Within PET-OMat-S (machine-learned potential), rhodium tin antimonide (Rh6SnSb) [Fm-3m] is found to have a mean atomic volume of 15.5 Å³/atom.
Within r²SCAN+D3(BJ), Zr2Pt2S2Te5Se [Cm] is found to have a ΔEf of -0.78 eV/atom.
Within r²SCAN+rVV10, Zr2MoSe3Te3 [P3m1] is found to have a ΔEf of -0.98 eV/atom.
Within BEEF-vdW, ZrTa2Rh9 [P-3m1] is found to have an average DOS within approximately ±0.4 eV of the Fermi level of 0.756 states/eV per atom.
Within optB88-vdW, scandium iron oxide (ScFeO3) [Amm2] (remark: not the ground state; doubtful: it includes the strain energy of another functional's geometry) is found to have a ΔEf of -2.39 eV/atom.
Au2AgPd3In2 intermetallic [C222] was studied in SevenNet-l3i5 (machine-learned potential), where its mean atomic volume equals 17.7 Å³/atom.
Within optPBE-vdW, calcium cadmium germanide (CaCdGe) [P4/nmm] is found to have a lowest zone-center optical phonon frequency (negative if imaginary) of 76.47 cm⁻¹.
LaAuGa6 intermetallic [P4/mmm] was studied in PET-OMat-S (machine-learned potential), where its C44 equals 40.43 GPa, its νH equals 0.325, its polycrystalline longitudinal elastic wave velocity vl equals 3.700 km/s, its polycrystalline transverse sound velocity equals 1.885 km/s and its θD^el equals 230.1 K.
Within DFT (r2SCAN), tungsten gallium carbide (W2GaC) [R3m] (+1.2% biaxial strain in the (0001) plane) is found to have an a-axis length of 3.031 Å, a c lattice constant of 19.94 Å, a calculated density of 14.12 g/cm³, a mean NN distance of 2.278 Å, a shortest Ga–X distance (X in the first shell) of 2.730 Å and a longest center-to-vertex distance in the Ga coordination polyhedron of 3.031 Å.
Experiment gives V3Au (Pm-3m) a volume of 15.57 Å³/atom (diffraction). Within DFT (PBEsol), A15 V3Au [Pm-3n] is found to have a mean atomic volume of 13.9 Å³/atom.
cobalt platinum silicide (CoPtSi) [F-43m] (on the lattice of IrPtSi) was studied in r²SCAN+SOC, where its average DOS within approximately ±0.2 eV of the Fermi level equals 0.493 states/eV per atom, its maximum local spin moment equals 0.590 μB and its maximum absolute local orbital moment equals 0.005 μB.
Within PET-OMat-S (machine-learned potential), KLi2SbSe4 [I-42m] is found to have a mean atomic volume of 28.5 Å³/atom.
Within DFT (r2SCAN), scandium aluminum nitride (Sc6AlN7) [I4/mmm] is found to have a ΔEf of -2.03 eV/atom.
famatinite InGa3As4 was studied in CHGNet 0.3.0 (machine-learned potential), where its mean atomic volume equals 25.4 Å³/atom.
Within DFT (r2SCAN), Na2S2O5 [P21/m] is found to have a relative permittivity εr (electronic contribution, averaged over directions) of 2.532 and a directionally averaged long-wavelength refractive index of 1.591.
Within optB86b-vdW, BaSrMg4Ag6 intermetallic [P6/mmm] (remark: doubtful: it includes the strain energy of another functional's geometry) is found to have a ΔEf of -0.22 eV/atom.